{"compound": "CdTe2Zn", "space_group": "P3m1", "method": "PET-OMAD-S (machine-learned potential)", "stiffness matrix element C44 [GPa]": 15.21, "Poisson's ratio νH in the Hill approximation": 0.323, "longitudinal sound velocity vl (polycrystalline) [km/s]": 3.378, "transverse sound velocity vt of the polycrystalline aggregate [km/s]": 1.728, "Debye temperature ΘD from the average sound velocity [K]": 183.3}
{"compound": "AlInO3", "space_group": "P6_3/mmc", "system": "cell parameters taken from InGaO3", "method": "MACE-MPA-0 (machine-learned potential)", "stiffness matrix element C44 [GPa]": 101.5, "Poisson's ratio νH in the Hill approximation": 0.254, "longitudinal sound velocity vl (polycrystalline) [km/s]": 6.720, "transverse sound velocity vt of the polycrystalline aggregate [km/s]": 3.861, "Debye temperature ΘD from the average sound velocity [K]": 557.5}
{"compound": "Al2O6RuSc", "space_group": "R3", "method": "PET-OMat-S (machine-learned potential)", "stiffness matrix element C44 [GPa]": 81.10, "Poisson's ratio νH in the Hill approximation": 0.317, "longitudinal sound velocity vl (polycrystalline) [km/s]": 7.841, "transverse sound velocity vt of the polycrystalline aggregate [km/s]": 4.058, "Debye temperature ΘD from the average sound velocity [K]": 627.0}
{"compound": "ZnHgSeTe", "space_group": "P3m1", "method": "DFT (PBE)", "remark": "doubtful", "stiffness matrix element C44 [GPa]": 14.10, "Poisson's ratio νH in the Hill approximation": 0.330, "longitudinal sound velocity vl (polycrystalline) [km/s]": 3.153, "transverse sound velocity vt of the polycrystalline aggregate [km/s]": 1.589, "Debye temperature ΘD from the average sound velocity [K]": 170.0}
{"compound": "HfN", "space_group": "Fm-3m", "system": "cell parameters taken from InN", "method": "DFT (PBEsol)", "stiffness matrix element C44 [GPa]": 108.0, "Poisson's ratio νH in the Hill approximation": 0.219, "longitudinal sound velocity vl (polycrystalline) [km/s]": 5.228, "transverse sound velocity vt of the polycrystalline aggregate [km/s]": 3.137, "Debye temperature ΘD from the average sound velocity [K]": 444.3, "measured": "unstrained HfN (Fm-3m): C44 = 150 GPa (295 K, neutron scattering), Poisson's ratio = 0.28 (sound velocity); unstrained HfN (NaCl type, Fm-3m): Debye temperature = 291 K (298 K, diffraction, X-ray Debye-Waller factors)"}
{"compound": "Pt", "space_group": "Fm-3m", "method": "optB86b-vdW", "stiffness matrix element C44 [GPa]": 71.50, "measured": "C44 = 76.5 GPa (fcc)"}
{"compound": "body-centered cubic Mo", "method": "revPBE", "stiffness matrix element C44 [GPa]": 103.8, "Poisson's ratio νH in the Hill approximation": 0.299, "longitudinal sound velocity vl (polycrystalline) [km/s]": 6.489, "transverse sound velocity vt of the polycrystalline aggregate [km/s]": 3.476, "Debye temperature ΘD from the average sound velocity [K]": 458.4, "measured": "C44 = 110 GPa (bcc, single crystal, 298 K), Poisson's ratio = 0.32 (bcc, 298 K), longitudinal speed of sound = 6.29 km/s (293 K), transverse speed of sound = 3.35 km/s (polycrystal, 295 K), Debye temperature = 380 K (bcc, mean value)"}
{"compound": "Fe", "space_group": "Fm-3m", "method": "DFT (PBE)", "remark": "doubtful", "stiffness matrix element C44 [GPa]": 241.9, "Poisson's ratio νH in the Hill approximation": 0.249, "longitudinal sound velocity vl (polycrystalline) [km/s]": 7.545, "transverse sound velocity vt of the polycrystalline aggregate [km/s]": 4.361, "Debye temperature ΘD from the average sound velocity [K]": 664.0, "measured": "Fe (Im-3m): longitudinal speed of sound = 5.85 km/s (plate (bulk) velocity), transverse speed of sound = 3.2 km/s (isotropic average), Debye temperature = 460 K (calorimetric, fit at T near theta/2); Fe (α, Im-3m): Poisson's ratio = 0.28 (293 K)"}
{"compound": "Al2C4Ta3Ti3", "space_group": "P-3m1", "method": "PET-MAD-S 1.6 (machine-learned potential)", "stiffness matrix element C44 [GPa]": 146.0}
{"compound": "GeSi7VW3", "space_group": "I4mm", "method": "PET-OMAD-S (machine-learned potential)", "stiffness matrix element C44 [GPa]": 164.7}
{"compound": "Cd2Mg6S5Se3", "space_group": "P3m1", "method": "PET-OMat-S (machine-learned potential)", "stiffness matrix element C44 [GPa]": 15.62}
{"compound": "Ca2Sb", "space_group": "I4/mmm", "system": "cell parameters taken from La2Sb", "method": "DFT (r2SCAN)", "stiffness matrix element C44 [GPa]": 23.65, "Poisson's ratio νH in the Hill approximation": 0.141, "longitudinal sound velocity vl (polycrystalline) [km/s]": 4.152, "transverse sound velocity vt of the polycrystalline aggregate [km/s]": 2.683, "Debye temperature ΘD from the average sound velocity [K]": 273.3}
{"compound": "Mg3Bi", "space_group": "Pm-3m", "method": "DFT (PBEsol)", "stiffness matrix element C44 [GPa]": 20.44, "Poisson's ratio νH in the Hill approximation": 0.345, "longitudinal sound velocity vl (polycrystalline) [km/s]": 3.586, "transverse sound velocity vt of the polycrystalline aggregate [km/s]": 1.746, "Debye temperature ΘD from the average sound velocity [K]": 203.2}
{"compound": "ilmenite O3SnZn", "method": "rigid-ion Morse (force field)", "stiffness matrix element C44 [GPa]": 40.37}
{"compound": "As3HfSeZr", "space_group": "P4mm", "method": "PET-OMat-S (machine-learned potential)", "stiffness matrix element C44 [GPa]": 56.31}
{"compound": "fcc Ru", "method": "DFT (PBEsol)", "stiffness matrix element C44 [GPa]": 266.5, "Poisson's ratio νH in the Hill approximation": 0.248, "longitudinal sound velocity vl (polycrystalline) [km/s]": 6.961, "transverse sound velocity vt of the polycrystalline aggregate [km/s]": 4.028, "Debye temperature ΘD from the average sound velocity [K]": 560.6, "measured": "Ru (P63/mmc): Debye temperature = 555 K (compiled low-temperature limit); Ru (hcp, P63/mmc): Poisson's ratio = 0.25 (298 K, annealed), longitudinal speed of sound = 6530 m/s (293 K), transverse speed of sound = 3740 m/s"}